Computed values

Crystal; Space group; Case; Functional; Result; measured
GaAl2N3; Imm2; (010) slab, 14.1 Å film; MACE-MPA-0+D3(BJ) (machine-learned potential); E_surf 2.59 J/m²; -
YSbO4; P2/c; -; MACE-MPA-0+D3(BJ) (machine-learned potential); E_form -2.64 eV/atom; -
MoP; P-6m2; -; PBEsol; cell volume per atom 14.1 A^3/atom; volume 14.35 Å³/atom (diffraction)
Ta2Mo3; Fmmm; -; PBE; cell volume per atom 16.7 A^3/atom; -